DFT results

formula & symmetry & system & method & remark & cell volume per atom [Å³ per atom] & experiment \\
\hline
Pt3Se4Te2 & C2/m & at 1.5 GPa & optB88-vdW & - & 23.0 & - \\
lead zirconate titanate 50/50 & P4/mmm & - & PBEsol & doubtful & 13.2 & - \\
rock-salt HfN & Fm-3m & +3% biaxial strain in the (001) plane & SCAN & - & 11.9 & unstrained HfN (Fm-3m): volume = 11.53 Å³/atom (diffraction) \\
In3Ga4As7 & R3m & - & LDA & - & 24.5 & - \\
B2 AuCd & Pm-3m & - & PBE+D3(BJ) & - & 18.5 & volume = 18.30 Å³/atom (diffraction) \\
NiCu & P-6m2 & - & PBEsol & - & 10.9 & - \\
GaAlP2 & Cm & +2.4% strain applied along the [010] axis & GFN1-xTB (tight binding) & - & 22.2 & - \\
KNaNiF4 & Fmm2 & - & PBE+U & - & 14.7 & - \\
HgZn3S3Se & P3m1 & +1% strain applied along the [1-100] axis & MACE-MPA-0 (machine-learned potential) & - & 22.8 & - \\
GeSiO4 & Ima2 & pressurized to 1.5 GPa & PBE & - & 16.8 & - \\
PbCdSSe & P3m1 & - & PBEsol & - & 24.9 & - \\
KLi2AsO4 & I-42m & - & PBEsol & - & 12.4 & - \\
cubic Laves phase NaAu2 & - & -1% equibiaxial strain in (001) & r²SCAN & - & 20.0 & unstrained NaAu2 (Fd-3m): volume = 20.16 Å³/atom (diffraction) \\
Pb4SnSe5 & R-3m & - & PET-OMat-S (machine-learned potential) & - & 29.6 & - \\
KRbMn2O3 & R-3m & pressurized to 3 GPa & LDA & - & 18.9 & - \\
zinc-blende CdSe & F-43m & at 2 GPa & Stillinger-Weber (force field) & - & 26.7 & CdSe (P63mc) at ambient pressure: volume = 28.05 Å³/atom (diffraction) \\
Mg4TeSSe2 & Pm & - & PBEsol & - & 26.7 & - \\
Eu3Sm2Sn3 & P63/mcm & - & PBE+U & - & 34.0 & - \\
Ta3VO10 & Pm & - & PBE & - & 13.7 & - \\
LuNi5 & P6/mmm & +2% strain applied along the [1-100] axis & MACE-MPA-0 (machine-learned potential) & - & 13.4 & unstrained LuNi5 (P6/mmm): volume = 13.39 Å³/atom (diffraction) \\
Mo4S5Se3 & Pm & Pm configuration, 35% heteroatomic pairs & GFN1-xTB (tight binding) & doubtful: it relaxed to a cell whose proportions differ from the given one's by over 8% & 18.7 & - \\
zinc-blende aluminium antimonide & - & -1.5% equibiaxial strain in (001) & LDA & - & 28.4 & unstrained AlSb (F-43m): volume = 28.86 Å³/atom (diffraction) \\
Ca4PdO6 & R-3c & - & LAK & - & 13.0 & - \\
Sn3S2Se & P-3m1 & +1% strain applied along the [11-20] axis & PET-MAD-S 1.6 (machine-learned potential) & - & 25.7 & - \\